When LiLuS2 (space group R-3m) is calculated with DFT-HSE06, the computed minimum vertical gap between the valence and conduction bands is 4.26 eV. We ran r²SCAN+rVV10 on Li$_{3}$YIn$_{4}$ (space group R-3m) and found that its bulk modulus K is 43 GPa. We ran DFT-r2SCAN on Sc$_{3}$AlB$_{4}$ (space group P-6m2) and found that its heat of formation is -0.73 eV per atom. When SnWO$_{4}$ (space group Pna2$_{1}$) is calculated with DFT-r2SCAN, the heat of formation is -2.02 eV per atom. In experiments on SnWO4 (phase not stated), the formation enthalpy is -1163 kJ/mol, or -2.009 eV/atom (298 K). We ran r²SCAN+rVV10 on the Hg$_{2}$In$_{5}$Te$_{2}$ (401) surface (space group Cmce) and found that its surface energy σ is 0.48 J/m2. We ran DFT-r2SCAN on the (0001) surface of Sc5N4 (space group R-3m) and found that its surface energy σ is 1.71 J/m2. We ran DFT-r2SCAN on Y$_{4}$TlS$_{2}$ (space group Cmcm) and found that its modulus of rigidity (G) is 40 GPa and its Young modulus is 102 GPa. We ran r²SCAN+rVV10 on the (110) surface of MnNi6As (space group P4/mmm) and found that its surface energy σ is 2.44 J/m2. When the K$_{2}$PtSe$_{2}$ (011) surface (space group Immm) is calculated with r²SCAN+rVV10, the surface energy σ is 0.36 J/m2. When Bi$_{2}$GeTe$_{4}$ (space group R-3m) is calculated with AMSET without the carriers' screening of phonons (r²SCAN's bands fitted to HSE06's, with spin-orbit coupling), the relative contribution of polar optical phonons to electron scattering in the pure crystal at 900 K is 93 %, the AMSET n-type PF_best/PF_worst at 900 K and the optimal doping for the best axis is 1.6, the n-type PF_max at 900 K (AMSET, best axis) is 24.3 μW/(cm K²), the electrical conductivity σ calculated with AMSET for 10¹⁹ cm⁻³ electron doping at 900 K is 282 S/cm and the electron mobility at n = 10¹⁹ cm⁻³ and 900 K (AMSET) is 49 cm²/Vs. When HgC4F6 (space group P-1) is calculated with optB86b-vdW, the theoretical density is 3.82 g cm⁻³ and the energy relative to competing phases is 485 meV atom⁻¹. We ran r²SCAN+rVV10 on NaTaN2 (space group R-3m) and found that its net magnetization is 0.00 μ_B/atom. When MgCrF$_{6}$ (space group R-3) is calculated with DFT-HSE06, the highest zone-centre vibrational wavenumber from HSE06, excluding the LO shift is 678 cm⁻¹, the integrated molar absorption coefficient of the strongest IR line at the HSE06 level is 1392 km/mol per formula unit, the HSE06 total integrated infrared absorption intensity per unit volume is 32.71 km/mol per Å³, the HSE06 IR intensity ratio I$_{max}$/ΣI is 41 % and the ν (strongest IR line, HSE06) is 600 cm⁻¹. When NaNi$_{4}$As$_{3}$ (space group P4/mmm) is calculated with DFT-r2SCAN, the spin polarization of the current (negative for minority spin) is 0.00 %, the minimum plasma energy ħω_p over all directions is 3.28 eV, the largest plasma energy ħω_p along any direction is 5.22 eV, the ρλ product is 10.5 10⁻¹⁶ Ω m², the best-axis ρλ product is 8.5 10⁻¹⁶ Ω m² and the (ρλ)_max (worst axis) is 20.1 10⁻¹⁶ Ω m². We ran AMSET without the carriers' screening of phonons (r²SCAN's bands fitted to HSE06's, with spin-orbit coupling) on ZnAlON (space group Pmc21) and found that its p-type carrier mobility at 300 K computed with AMSET is 34 cm²/Vs, its AMSET power factor S²σ at optimal hole doping at 300 K is 6.4 μW/(cm K²), its thermoelectric power from AMSET for 10¹⁹ holes/cm³ at 300 K is 377 uV/K, its ZT_max (p-type, T = 300 K, κ$_{ph}$ assumed) is 0.18, its hole drift mobility along the second-best axis at T = 300 K from AMSET is 11 cm²/Vs and its 1/τ$_{POP}$ (holes, pure crystal, 300 K) is 36.9 per ps. When Zn$_{3}$Te$_{2}$Se (space group Cc) is calculated with an independent-particle absorption spectrum (r²SCAN, shifted to G0W0's gap), the E(α = 1 μm⁻¹) is 2.54 eV, the zero-frequency birefringence at the independent-particle level is 0.002, the spread in the absorption edge across light polarizations is 0.07 eV, the zero-frequency IPA refractive index n(0) is 2.60, the electronic contribution to the relative permittivity at the independent-particle level is 6.77 and the computed offset of the absorption edge above E$_{g}$ is 0.06 eV. When the Ti$_{2}$Ni (111) surface (space group Fd-3m) is calculated with DFT-r2SCAN, the surface energy σ is 2.15 J/m2. We ran Boltzmann equation in the hybrid HSE06 on ordered InSb$_{0.25}$P$_{0.75}$ (space group Amm2) (temperature: 300) and found that its average κ$_{L}$ at 300 K (HSE06, BTE) is 17.39 W/(m K), its lowest principal lattice thermal conductivity (LTC) at 300 K from an HSE06 phonon BTE calculation is 15.59 W/(m K), its κ$_{L}$ anisotropy (max/min) at 300 K from the HSE06 phonon BTE is 1.30, its mean relative phonon linewidth at 300 K (BTE, HSE06) is 0.54 % and its relative coherence contribution to the lattice thermal conductivity at 300 K (BTE, HSE06) is 0.27 %. When Sr$_{2}$TbRuO$_{6}$ (space group P2$_{1}$/c) is calculated with r²SCAN with the gap of HSE06, with independent particles, the film k at 365 nm is 0.53 and the refractive index n of the film at 365 nm is 2.39. When CuHg$_{2}$BSe$_{4}$ (space group I-4) is calculated with r²SCAN+rVV10, the computed minimum vertical gap between the valence and conduction bands is 0.06 eV. When zircon-type LuCrO$_{4}$ is calculated with r²SCAN+U, the bulk modulus K is 149 GPa. We ran DFT-r2SCAN on HfRh$_{2}$ (space group Cmmm) and found that its unscreened plasma frequency ω$_{p}$ from the r²SCAN functional is 4.71 eV, its line resistivity at 8 nm linewidth and 300 K (square cross-section, r2SCAN) is 17.7 μΩ-cm, its phonon-limited resistivity at 77 K from the Ziman formula (r2SCAN) is 2.52 μΩ-cm, its Drude mean free time of electrons at 300 K from the r2SCAN functional is 14.4 fs, its temperature coefficient of the phonon-limited resistivity at 300 K in r2SCAN is 0.358 % per K and its maximum-to-minimum directional resistivity ratio is 2.41. When NaCuZrS$_{3}$ (space group Pnma) is calculated with DFT-r2SCAN, the computed minimum vertical gap between the valence and conduction bands is 0.67 eV. In the lab, NaCuZrS3 (Cmcm) shows a band gap of 1.4 eV (powder, diffuse reflectance). We ran the Boltzmann equation for a metal (on r²SCAN's electron-phonon coupling, with PBEsol's spin-orbit correction) on Th$_{5}$C (space group R-3m) and found that its electronic mean free path ℓ at T = 300 K from r²SCAN, with any spin–orbit coupling correction included is 2.9 nm, its phonon-limited electrical resistivity at 300 K (r2SCAN, including any spin-orbit correction) is 45.22 μΩ-cm, its electrical resistivity of a square nanowire 8 nm wide at 300 K (r2SCAN, with any SOC correction) is 50.3 μΩ-cm, its electron Drude lifetime τ$_{D}$ at T = 300 K from r2SCAN, with spin–orbit correction if any is 5.9 fs, its ρ$_{max}$/ρ$_{min}$ over directions (r2SCAN, SOC-corrected where applicable) is 1.50 and its minimum over directions of the phonon-limited resistivity ρ at 300 K (r2SCAN, with SOC correction if any) is 40.18 μΩ-cm. When ZnInAsTe (space group R3m) is calculated with Boltzmann equation in r²SCAN, the ratio of maximum to minimum directional lattice thermal conductivity at 300 K from the Boltzmann transport equation with the r2SCAN functional is 1.24, the worst-direction phonon thermal conductivity k$_{ph}$ at 300 K (Boltzmann transport, r2SCAN) is 10.14 W/(m K), the mean relative phonon linewidth at 300 K (r2SCAN) is 1.5 % and the direction-averaged lattice contribution to the thermal conductivity at 300 K from Boltzmann transport theory at the r2SCAN level is 11.77 W/(m K). We ran r²SCAN, under hydrostatic pressure on Zr$_{3}$WN$_{6}$ (space group Cmc2$_{1}$) and found that its hydrostatic bulk modulus is 185 GPa. We ran r²SCAN+rVV10 on YZnAsO (space group P4/nmm) and found that its heat of formation is -2.06 eV per atom. When CsScW2O8 (space group P-3m1) is calculated with DFT-r2SCAN, the net magnetization is 0.00 μ_B/atom. We ran r²SCAN+rVV10 on the (40-1) surface of Bi3Te2Se2 (space group C2/m) and found that its surface energy σ is 0.31 J/m2. When ordered AlSb$_{0.125}$As$_{0.875}$ (space group F-43m) (temperature: 300, grain: 2) is calculated with DFT-r2SCAN, the κ$_{L}$ along c at 300 K (r2SCAN-BTE) is 57.08 W/(m K). We ran DFT-r2SCAN on Pd$_{3}$B (space group Pnma) and found that its computed band gap is 0.00 eV. In experiments on it, the band gap is 0 eV (metallic, no gap). We ran r²SCAN+rVV10 on AuInTe2 (space group C2/c) and found that its theoretical density is 7.49 g cm⁻³, its energy relative to competing phases is 8 meV atom⁻¹ and its cohesive energy of the solid is 3.14 eV per atom.